Calculated properties

DFT-HSE06 run on AgZnInSe3 (Cm) finished: atomic volume = 26.5 Å³/atom
PET-OMAD-S (machine-learned potential) run on In2S3 (R-3c) finished: atomic volume = 22.0 Å³/atom; vs experiment: volume 21.83 Å³/atom (diffraction)
DFT-r2SCAN run on AuAg12Sn3 (Amm2), neutral Sn_Ag (site 6 of 7), 32-atom supercell finished: density of states N(E) averaged over approximately E_F ± 0.4 eV = 0.268 states/eV per atom
DFT-r2SCAN run on Co2Ag2Cu (R3m) finished: ΔH_f = 0.34 eV atom⁻¹
r2SCAN+SOC run on Sc4GeN3 (P6_3/mmc), Sn_Ge, 16.7% Sn doping finished: density of states N(E) averaged over approximately E_F ± 0.4 eV = 0.188 states/eV per atom
PBEsol+DMFT run on alpha-molybdenum(VI) oxide (Pnma), Mn_Mo, 25% Mn doping finished: largest long-lived d-shell local moment in the paramagnetic state = 0.762 μ_B, instantaneous d-shell moment (maximum over sites) = 1.914 μ_B
DFT-PBEsol run on AgCu2 (P3_112) finished: atomic volume = 13.2 Å³/atom
HSE06+D3(BJ) run on Hf2VSnSe8 (P2/m), ultrathin sheet, 2-layer-thick film (remark: not the ground state; doubtful: the cells may differ in a second way, such as a distortion that only some of them made, so their differences needn't come from the stated change) finished: calculated energy band gap = 0.58 eV
HISS run on Ta8Ru(110) surface (I4/mmm), t_film = 13.8 Å finished: density of states N(E) averaged over approximately E_F ± 0.2 eV = 0.651 states/eV per atom
WC run on SrAg4 (I4/mmm), neutral V_Ag (5-fold site), supercell size: 25 atoms, chemical potential limit: Ag-rich (remark: doubtful: it includes the strain energy of another functional's geometry) finished: formation enthalpy = 0.75 eV
DFT (LDA) run on Y2GeCl2 (R-3m), ultrathin sheet, 3-layer-thick film (remark: doubtful: the gap is so narrow that the bands may be crossed or inverted) finished: calculated energy band gap = 0.06 eV
DFT-r2SCAN run on InSn2Sb(110) surface (I-42d), t_film = 9.3 Å finished: calculated energy band gap = 0.00 eV
DFT-r2SCAN run on calcium pyrotantalate(110) surface (C2/m), t_film = 16.3 Å finished: surface energy γ = 0.85 J/m^2
DFT-PBEsol run on CoNi3Cu3 (Imm2) finished: atomic volume = 10.8 Å³/atom
SCAN run on InVO4 (I41/a) finished: calculated energy band gap = 1.99 eV
r2SCAN-L run on KLaHfZrO6 (Cm) finished: atomic volume = 18.8 Å³/atom
PET-OMat-S (machine-learned potential) run on Sr2CaO3 (P-3m1), Rb_Sr, substituted fraction x = 1/8 finished: substitution energy = 4.62 eV
DFT-HSE06 run on MgZn2S2Se(100) surface (Imm2), t_film = 5.8 Å finished: surface energy γ = 0.48 J/m^2
TM run on cobalt (P6/mmm) finished: density of states N(E) averaged over approximately E_F ± 0.2 eV = 0.649 states/eV per atom, average v_F = 3.801 10⁵ m/s, spin polarization near E_F = -55.64 %, maximum site-projected spin moment = 1.711 μ_B; vs experiment: Co (P63/mmc): ordered moment 1.72 μB (for Co, 0 K, neutron diffraction)
DFT-r2SCAN run on Cu4GaGe (C2/m), neutral V_Ga, 24-atom supercell finished: density of states N(E) averaged over approximately E_F ± 0.4 eV = 0.278 states/eV per atom
DFT-PBEsol run on magnesium acetylide (P4_2/mnm), Au_Mg, substituted fraction x = 1/16 finished: substitution energy = 3.37 eV
optB88-vdW run on CoNi3Al4 (P4/mmm), Au_Co, substituted fraction x = 1/8 finished: density of states N(E) averaged over approximately E_F ± 0.4 eV = 0.495 states/eV per atom, spin polarization near E_F = -3.91 %, net spin magnetization integrated over the cell = 3.32 μ_B, maximum site-projected spin moment = 0.527 μ_B
DFT-r2SCAN run on Mg2HgZn2Se5 (Cm), neutral V_Zn (site 1 of 2), 30-atom host supercell, chemical potentials taken from the elemental phases finished: formation enthalpy = 3.83 eV
SevenNet-l3i5 (machine-learned potential) run on CsRbLa2O4(11-20) surface (P-6m2), t_film = 9.3 Å finished: surface energy γ = 0.49 J/m^2
DFT-PBEsol run on Na3HoCl6 (P21/c), (001) surface, 20.1 Å film finished: EA = 5.67 eV
r2SCAN+rVV10 run on rhombohedral BiAlO3, Ag_Al, substituted fraction x = 1/8 (remark: doubtful: it includes the strain energy of another functional's geometry) finished: substitution energy = 9.80 eV
DFT-PBEsol run on Hf3TaMn4 (P4/mmm) finished: polycrystalline shear wave velocity = 2.494 km s⁻¹, Debye characteristic temperature from elastic data = 337.7 K
DFT-r2SCAN run on La8SiSb5 (I-4), neutral La_i, 28-atom host supercell, chemical potentials taken from the elemental phases finished: formation enthalpy = 2.15 eV
DFT-r2SCAN run on FrGaSSe (P-1), (110) surface, 10.6 Å film finished: EA = 2.21 eV
DFT-r2SCAN run on Zr5Rh4Cu(110) surface (P4/mmm), t_film = 9.3 Å finished: surface energy γ = 1.54 J/m^2
BEEF-vdW run on PtBr2I2 (P-1), neutral V_Br (site 2 of 2), 30-atom supercell finished: calculated largest E_g near the Fermi energy = 0.358 eV, calculated energy gap between occupied and unoccupied states = 0.358 eV
HSEsol run on Hf2Si (I4/mcm), Au substituting for Si, 1 in 8 finished: density of states N(E) averaged over approximately E_F ± 0.4 eV = 0.451 states/eV per atom